Task: estimate the HSE06@PBE result for the (010) facet of GaAl₂PAs₂ (Imm2) (12.0 Å thick film).
Answer: calculated direct gap Eg,dir 2.320 eV

Task: estimate the r²SCAN result for the (11-20) facet of Mg₅S₄Se (R3m) (8.1 Å thick film).
Answer: calculated direct gap Eg,dir 3.676 eV

Task: estimate the HSE06@PBE result for Ga₂AlAs₃ (Imm2).
Answer: calculated direct gap Eg,dir 1.699 eV

Task: estimate the HSEsol result for a thin (010)-oriented layer of calcium difluoride (CaF₂) (thickness ≈ 7 Å, H substituted for the outermost F).
Answer: calculated direct gap Eg,dir 5.664 eV

Q: What does HSE06@PBE give for BeAgGaS3 (P-1)?
A: The calculated direct gap Eg,dir is 3.183 eV.

Q: What does RPBE give for the (11-20) facet of aluminum(III) oxide (Al₂O₃) (R-3) (4.8 Å thick film)?
A: The calculated direct gap Eg,dir is 3.655 eV.
Experimentally, bulk Al2O3 (sapphire, R-3c) has a band gap of 9.0 eV (300 K).

Task: estimate the HSE06@PBE result for a 2D slab of 1T-hafnium(IV) selenide (5-layer-thick film).
Answer: calculated direct gap Eg,dir 2.329 eV
Experimentally, bulk HfSe2 (1T, P-3m1) has a smallest direct gap of 2.02 eV (reflectivity).

Q: What does PBE give for the (111) facet of dipotassium hexachloropalladate (K₂PdCl₆) (Fm-3m) (17.2 Å thick film)?
A: The calculated direct gap Eg,dir is 1.262 eV.

Task: estimate the HSE06@PBE result for the (110) facet of SnSiGe₂ (I-42d) (4.2 Å thick hydrogen-passivated film).
Answer: calculated direct gap Eg,dir 2.611 eV

Task: estimate the r2SCAN+D3(BJ) result for the (001) facet of calcium magnesium silicide (CaMgSi) (Pnma) (16.5 Å thick film).
Answer: calculated direct gap Eg,dir 0.443 eV
Experiment gives bulk CaMgSi (Pnma) a band gap of 0.26 eV (photoemission).

Task: estimate the PBE result for a thin (110)-oriented layer of KNaH₂ (approximately 10 Å thick, {100} in cubic notation, with thallium replacing the outermost potassium).
Answer: calculated direct gap Eg,dir 2.038 eV

Task: estimate the PBE result for the (100) facet of InGaTe₅ (I-4) (7.9 Å thick film).
Answer: calculated direct gap Eg,dir 1.278 eV

Q: What does HSE06@PBE give for the (110) facet of rock salt rubidium hydride (8.4 Å thick film)?
A: The calculated direct gap Eg,dir is 3.540 eV.
Experimentally, bulk RbH (Fm-3m) has a band gap of 4.91 eV (powder, optical transmission).

Task: estimate the PBE result for the (001) facet of germanium (Ge) (P4₃2₁2) (9.0 Å thick hydrogen-passivated film).
Answer: calculated direct gap Eg,dir 1.352 eV

Task: estimate the HSE06 result for a 2D slab of WMoS₃Se (Pm) (layer number N = 1).
Answer: calculated direct gap Eg,dir 2.240 eV

Q: What does HSE06@PBE give for phenacite-type trigermanium tetranitride?
A: The calculated direct gap Eg,dir is 3.139 eV.

Task: estimate the HSE06@PBE result for the (100) facet of LaSiGeTaO₈ (I-4m2) (10.4 Å thick film).
Answer: calculated direct gap Eg,dir 4.501 eV

Q: What does revPBE give for the (110) facet of anatase-type zirconium(IV) oxide (4.2 Å thick film)?
A: The calculated direct gap Eg,dir is 2.561 eV.
Experimentally, bulk ZrO2 (monoclinic, P21/c) has a smallest direct gap of 5.3 eV (electron energy loss spectroscopy).

Q: What does HSE06@PBE give for the (010) facet of InGaAl₂P₄ (Cm) (4.0 Å thick film)?
A: The calculated direct gap Eg,dir is 2.962 eV.

Q: What does HSE06@PBE give for the (010) facet of InGaPAs (Pm) (10.2 Å thick film)?
A: The calculated direct gap Eg,dir is 1.567 eV.

Q: What does PBE give for the (11-20) surface of HgZnSe2 (P3m1) (8.5 Å film)?
A: The calculated direct gap Eg,dir is 1.167 eV.

Q: What does PBE+D3(BJ) give for the (010) facet of In₂AlPAs₂ (Cm) (8.4 Å thick film)?
A: The calculated direct gap Eg,dir is 1.264 eV.

Task: estimate the PBEsol result for a (110) film of TiSnS4 (about 8 Å thick (on the ordered crystal's own axes)).
Answer: calculated direct gap Eg,dir 0.594 eV

Task: estimate the HSE06+D4 result for a sheet of LiOH (P4/nmm) (1 layer).
Answer: calculated direct gap Eg,dir 5.452 eV